Crystal; Space group; Case; Theory; Remark; Volume [Å³/atom]; experimental value
monoclinic ordered Sn₀.₁₂₅Si₀.₃₇₅Ge₀.₅; Pm, #6; -; DFT-r2SCAN; -; 23.1; -
rhombohedral B₅PAsSb₃; R3m, #160; -1.5% isotropic strain within the (10-10) plane; CHGNet 0.3.0 (machine-learned potential); -; 15.9; -
orthorhombic YAg; Cmcm, #63; -; AM05; -; 23.8; YAg (Pm-3m): volume 23.70 Å³/atom (diffraction)
monoclinic CuCoS₂; P2₁/m, #11; -; LDA+U; -; 15.1; -
wurtzite GaAs; -; -; DFT (LDA); -; 22.3; GaAs (F-43m): volume 22.59 Å³/atom (diffraction)
orthorhombic KNO₃; Pmmn, #59; -; DFT-PBEsol; -; 13.7; KNO3 (R3m): volume 15.04 Å³/atom (123 K, diffraction)
tetragonal Si₃Ge₂Sn; I-4m2, #119; pressure: 1 GPa; DFT-PBEsol; -; 22.7; -
GaAlN2; R3m; at 4 GPa; DFT (LDA); -; 10.4; -
Zr2Al; I4/mcm; -; r2SCAN+rVV10; -; 20.9; -
tetragonal Hf₃NbRu₂; I-4m2, #119; -; DFT-PBEsol; -; 17.5; -
tetragonal Sr₃In₂O₅Se; P4/mmm, #123; -; HSE12s; -; 17.2; -
cubic Ag₃VTe₄; P-43m, #215; -; PET-MAD-S 1.6 (machine-learned potential); -; 33.9; -
NaGeO6I; P312; -; PBEsol+D3(BJ); -; 12.2; -
L10 VIr; P4/mmm; -; OFR2; -; 13.5; volume 14.00 Å³/atom (diffraction)
tetragonal MgGeP₂; I-42d, #122; -; SevenNet-0 (machine-learned potential); -; 22.6; -
hexagonal CsIBr₂; P6₃/mmc, #194; -; BEEF-vdW; doubtful: it relaxed to a cell whose proportions differ from the given one's by over 8%; 64.4; -